TPSS run on orthorhombic V2NbMoSi4 (space group Pmm2, orthorhombic) finished: density of states within about 0.2 eV of the Fermi level = 0.615 states/eV per atom
DFT-PBEsol run on hexagonal CaIrB (space group P-6m2, hexagonal) finished: volume = 16.5 Å³/atom
PBEsol+SOC run on tetragonal La6MnZnN2 (space group I4/mmm, tetragonal) finished: density of states within about 0.4 eV of the Fermi level = 0.952 states/eV per atom, largest spin moment on one atom = 3.507 μB, largest orbital moment on one atom, in size = 0.012 μB
DFT-r2SCAN run on orthorhombic Ba2Bi3 (space group Immm, orthorhombic), (001) plane strained biaxially by +2% finished: volume = 40.6 Å³/atom [experiment: unstrained Ba2Bi3 (Immm): volume = 38.43 Å³/atom (293 K, diffraction)]
SevenNet-0+D3(BJ) (machine-learned potential) run on trigonal Ti3SeO5 (space group P31m, trigonal) finished: formation energy = -2.60 eV/atom
DFT-r2SCAN run on LiZrRhPb (space group F-43m) finished: formation energy = -0.62 eV/atom
DFT-r2SCAN run on rhombohedral Sn4SSeTe2 (space group R-3m, rhombohedral) finished: lattice constant a = 4.349 Å, lattice constant c = 42.35 Å, density = 6.040 g/cm³, mean distance to the nearest neighbour = 3.028 Å, shortest distance from S to its first shell of neighbours = 2.947 Å, longest distance from S to its first shell of neighbours = 2.947 Å
DFT-r2SCAN run on Pd5Sn (space group C2) finished: volume = 15.6 Å³/atom
MS1 run on tetragonal Hf2GaBi3 (space group P-4m2, tetragonal) finished: density of states within about 0.2 eV of the Fermi level = 0.451 states/eV per atom
DFT-r2SCAN run on α-zirconium (space group P6_3/mmc, hexagonal) finished: lattice constant a = 3.247 Å, lattice constant c = 5.152 Å, density = 6.442 g/cm³, mean distance to the nearest neighbour = 3.186 Å, mean distance from Zr to its 12 nearest neighbours = 3.216 Å [experiment: a = 3.23 Å (hexagonal), density = 6.506 g/cm³ (at STP)]
DFT-HSE06 run on tetragonal Ta5Nb (space group P4/mmm, tetragonal) finished: bulk modulus = 200 GPa
MACE-MPA-0+D3(BJ) (machine-learned potential) run on trigonal InGa5P6 (space group P3m1, trigonal) finished: elastic constant C44 = 31.35 GPa, Poisson's ratio (Hill average) = 0.297, Vickers hardness (empirical estimate) = 5.733 GPa, longitudinal speed of sound in a polycrystal = 5.580 km/s, transverse speed of sound in a polycrystal = 2.997 km/s, elastic Debye temperature = 359.7 K
DFT-PBEsol run on SrAg2PtGe (space group I4mm) (remark: without LO-TO splitting) finished: highest zone-center phonon = 242 cm-1
DFT-HSE06 run on K2ZrBr5I (space group I4mm) (remark: without LO-TO splitting) finished: highest zone-center phonon = 232 cm-1
DFT-r2SCAN run on monoclinic CaPb2Br5Cl (space group Cm, monoclinic) (remark: doubtful: it includes the strain energy of another functional's geometry) finished: energy of mixing from CaPb2Br6 and CaPb2Cl6 in the C2/m structure = -2.000 meV/atom
SevenNet-0 (machine-learned potential) run on C11b molybdenum digermanide, uniaxial [001] strain of +1.6% finished: lowest optical phonon at the zone centre (negative if imaginary) = 39.33 cm⁻¹
mBJ run on rhombohedral ordered Sc0.5In0.5N (space group R-3m, rhombohedral), 15 GPa finished: calculated band gap = 2.80 eV
DFT-HSE06 run on NiSn2 (space group Pnnm) (remark: doubtful: it relaxed to a cell whose proportions differ from the given one's by over 8%) finished: calculated band gap = 0.00 eV
PET-OMAD-S (machine-learned potential) run on tetragonal ordered MgSe0.2Te0.8 (space group I-4m2, tetragonal), (001) plane strained biaxially by -2% finished: energy relative to the unstrained cell = 2.782 meV/atom, mean in-plane stress, positive in tension = -0.721 GPa
HISS run on ScZr2Ga6 (space group P6/mmm) finished: calculated band gap = 0.00 eV
DFT-HSE06 run on Ba2Sb2O7 (space group Imma) finished: density = 6.467 g/cm³, mean distance to the nearest neighbour = 2.076 Å, lattice constant a = 7.662 Å, lattice constant b = 10.60 Å, lattice constant c = 7.972 Å, mean distance from the Sb site to its 6 nearest neighbours = 2.011 Å
DFT (LDA) run on L12 Ni3Ge (remark: without LO-TO splitting) finished: highest zone-center phonon = 311 cm-1
rev-vdW-DF2 run on tetragonal ZrNbGe2Sb2 (space group P4mm, tetragonal) finished: formation energy = -0.42 eV/atom
AM05 run on monoclinic LuSbO4 (space group P2/c, monoclinic) finished: calculated band gap = 2.29 eV